DFT results

Within LAK, Pt2TiS2Se4 in P-3m1 (-2% biaxial strain parallel to (0001)) (remark: doubtful: the gap is so narrow that the bands may be crossed or inverted) is found to have a calculated minimum vertical band gap of 0.186 eV.
Co3PdGeSi3 in R3 was studied in PET-OMat-S (machine-learned potential), where its shear modulus (VRH average) equals 72.04 GPa, its Hill Young's modulus E_H equals 190.9 GPa, its elastic stiffness c11 equals 277.7 GPa, its elastic stiffness c12 equals 133.4 GPa, its elastic stiffness c13 equals 129.2 GPa and its elastic stiffness c33 equals 297.7 GPa.
Ti2NiZn5 in I4/mmm was studied in DFT-r2SCAN, where its electronic density of states near the Fermi level (within about 0.2 eV) equals 0.658 states/eV per atom.
cubic antiperovskite Ca3SiO was studied in DFT-r2SCAN, where its calculated minimum vertical band gap equals 0.189 eV. Measurements on Ca3SiO (Pnma) find a band gap of 0.87 eV (powder, diffuse reflectance).
Within DFT (LDA), Ba3Y4O9 in R3 is found to have a calculated E_g of 3.39 eV. In the lab, it shows a band gap of 5.59 eV (powder, diffuse reflectance).
Sn2InAg9 in P-6m2 was studied in DFT-PBEsol, where its E_f equals 0.06 eV atom⁻¹.
CdAu2SiSe4 in I-42m was studied in DFT-r2SCAN, where its E_f equals -0.28 eV atom⁻¹.
AlCuS2 in R-3m was studied in DFT-HSE06, where its E_f equals -0.88 eV atom⁻¹.
Al3Ru4Ti in Cmmm was studied in MACE-MPA-0 (machine-learned potential), where its E_f equals -0.71 eV atom⁻¹.
C7H3ClN2O2 in P-1 was studied in evGW0@r²SCAN, where its calculated minimum vertical band gap equals 6.310 eV.
Within DFT-HSE06, Sn2AuCuCa in P-1 (remark: doubtful: it includes the strain energy of another functional's geometry) is found to have an E_f of -0.41 eV atom⁻¹.
Within DFT-r2SCAN, Cu3Co4Ni5 in Pmm2 (at 20 GPa) is found to have a lattice parameter a of 3.350 Å, a cell length b of 3.469 Å, a c-axis lattice parameter of 10.36 Å, a crystallographic density D_x of 9.928 g/cm³, a mean distance to the closest neighbouring atom of 2.396 Å and a minimum distance from Co to its nearest neighbors of 2.386 Å.